Simulation summary

Formula & Symmetry & System & lab value & Theory & Remark & Result \\
\hline
NbS$_{2}$Se$_{2}$Sn & P3m1 & -1.6% (0001) biaxial strain & - & vdW-DF-cx & - & electronic DOS in a window of about ±0.2 eV centered on the Fermi energy 0.390 states/eV per atom \\
In$_{3}$N$_{4}$Sc & Pm$\bar{3}$m & +1.2% [111] uniaxial strain & - & PBE & - & volume 13 Å3/atom \\
Hf$_{2}$MoN$_{4}$Zr & P4mm & pressurized to 6 GPa & - & PBE & - & volume 11 Å3/atom \\
NiSb & P6$_{3}$/mmc & initially wurtzite & - & PBE & - & calculated energy band gap 0.0 eV \\
CoFe$_{2}$Ni & Pmm2 & - & - & SevenNet-0 (machine-learned potential) & without LO-TO splitting & highest-frequency Γ mode without LO–TO splitting 263 cm⁻¹ \\
CuAu-ordered Ga2PAs & P-4m2 & +1% biaxial strain in the (001) plane, other dimensions held & unstrained Ga2PAs (alloy, F-43m): band gap 2.0 eV (300 K) & PBEsol & - & calculated energy band gap 0.5 eV \\
NbS$_{3}$SeW & P3m1 & -1.5% (0001) biaxial strain & - & LDA & - & calculated energy band gap 0.0 eV \\
SSeZn$_{2}$ & P3m1 & +4.5% [11$\bar{2}$0] uniaxial strain & - & PBE & - & calculated direct gap E$_{g}$,dir 1.248 eV \\